## tetragonal Mo3 V1 in P4/mmm, no. 123
HSE12 results
theoretical bandgap energy: 0.00 eV

## monoclinic Au1 Mo1 in P2_1/m, no. 11
DFT (PBEsol) results
remark: without LO-TO splitting
ω_max(Γ): 259 1/cm

## hexagonal Ag3 Al1 B8 in P6/mmm, no. 191
PET-OMAD-S (machine-learned potential) results
heat of formation: 0.35 eV per atom

## TaS2 in R-3m, -1.6% biaxial strain in the (0001) plane
rVV10 results
average DOS within approximately ±0.2 eV of the Fermi level: 0.496 states/eV per atom
average Fermi velocity: 5.241 10⁵ m/s
strain energy: 6.028 meV/atom
avg. in-plane stress (+ = tension): -3.076 GPa

## monoclinic Cu1 Sn1 in P2_1/m, no. 11
AM05 results
average DOS within approximately ±0.2 eV of the Fermi level: 0.343 states/eV per atom
average Fermi velocity: 10.38 10⁵ m/s

## CsK2Cu3As2 in R-3m, at 4 GPa
DFT (PBEsol) results
remark: without LO-TO splitting
ω_max(Γ): 317 1/cm

## tetragonal Cl2 F1 Na1 in P4/mmm, no. 123
PET-MAD-S 1.6+D3(BJ) (machine-learned potential) results
remark: without LO-TO splitting
ω_max(Γ): 498 1/cm

## rhombohedral Cl6 Cs2 In1 K1 in R-3, no. 148
DFT (PBEsol) results
heat of formation: -1.74 eV per atom

## hexagonal Cd1 Pd1 Sr1 in P-6m2, no. 187
WC results
remark: doubtful
average Fermi velocity: 6.370 10⁵ m/s

## orthorhombic Au1 Br3 Cl1 Rb2 in Amm2, no. 38
DFT-LDA results
heat of formation: -1.34 eV per atom

## body-centered cubic SF6, under 8 GPa
HSE06+D3 results
remark: without LO-TO splitting
ω_max(Γ): 932 1/cm

## cubic Pd1 Sn2 in Fm-3m, no. 225
DFT (PBEsol) results
elastic stiffness constant C44: 21.10 GPa
Poisson's ratio (Voigt–Reuss–Hill average): 0.388
speed of sound (longitudinal, polycrystalline): 3.812 km/s
shear sound speed (polycrystalline): 1.632 km/s
θ_D^el: 195.2 K
experiment: Pd1 Sn2 (tetragonal, I41/acd): Debye temperature 172.2 K (calorimetric, low-temperature heat capacity)

## tetragonal As2 Mg2 Na1 Rb1 in P4mm, no. 99
optB88-vdW results
orientationally averaged effective hole mass (harmonic average): 0.645 mₑ

## orthorhombic As3 In4 N1 in Amm2, no. 38
hybrid DFT (HSE06) results
average volume per atom: 24.8 Å^3/atom

## tetragonal Al4 As3 In1 N2 in I-4m2, no. 119
rVV10 results
heat of formation: -0.43 eV per atom

## AgAlSeTe in I212121
PET-OMAD-S (machine-learned potential) results
remark: without LO-TO splitting
ω_max(Γ): 334 1/cm

## LaAuSb in P3m1
PET-MAD-S 1.6 (machine-learned potential) results
heat of formation: -1.04 eV per atom

## InFeB2O6 in R-3, +2% uniaxial strain along [11-20]
hybrid DFT (HSE06) results
remark: not the ground state
lowest zone-center optical phonon frequency (negative if imaginary): 177.6 1/cm

## trigonal In2 Lu1 Zr3 in P-3m1, no. 164
DFT (PBEsol) results
bulk modulus B_0: 94 GPa

## AlB2-type WB2
rev-vdW-DF2+SOC results
average DOS within approximately ±0.2 eV of the Fermi level: 0.464 states/eV per atom

## monoclinic S4 Te1 Zr1 in P2/m, no. 10
DFT-LDA results
average volume per atom: 22.2 Å^3/atom

## 4H-SnS2 in P6_3mc, no. 186, [1-100], [11-20] shear strain component = +2.25%
rVV10 results
remark: without LO-TO splitting
ω_max(Γ): 330 1/cm
experiment: unstrained SnS2 (P-3m1): highest zone-centre phonon 339 cm⁻¹ (single crystal, room-temperature far-infrared reflectivity)

## Zr2V2SnGe in Imma
DFT (PBEsol) results
calculated density: 7.403 g/cm³
mean NN distance: 2.638 Å
a: 5.340 Å
cell length b: 5.367 Å
c-axis length: 14.89 Å
average distance between Sn and its 9 nearest neighbours: 2.773 Å

## Rb4ClBr3 in Pm-3m
r²SCAN+SOC results
theoretical bandgap energy: 4.86 eV

## tetragonal C2 N1 Zr3 in I4/mmm, no. 139
r²SCAN-L results
heat of formation: -1.35 eV per atom

## CsRbS in F-43m
DFT (PBEsol) results
bulk modulus B_0: 17 GPa

## Ca2CdSe2F2 in P-4m2
DFT-LDA results
heat of formation: -2.64 eV per atom

## triclinic F4 In1 Lu3 O4 in P1, no. 1
WC results
remark: doubtful: it includes the strain energy of another functional's geometry
ΔE_mix vs. P21/c InOF and P21/c LuOF: 12.80 meV/atom

## monoclinic La1 Nb1 S4 in P2/c, no. 13
DFT (PBEsol) results
remark: doubtful
ε_∞ (isotropic average): 11.08
direction-averaged n(0): 3.329

## cubic Bi1 Na3 S4 in I-43m, no. 217, in the unit cell of Na3SbS4
DFT (r2SCAN) results
theoretical bandgap energy: 1.08 eV

## NaTlI2 in R3m
PET-MAD-S 1.6 (machine-learned potential) results
remark: without LO-TO splitting
ω_max(Γ): 121 1/cm

## AsSeBr in P21/m
DFT-LDA results
heat of formation: -0.43 eV per atom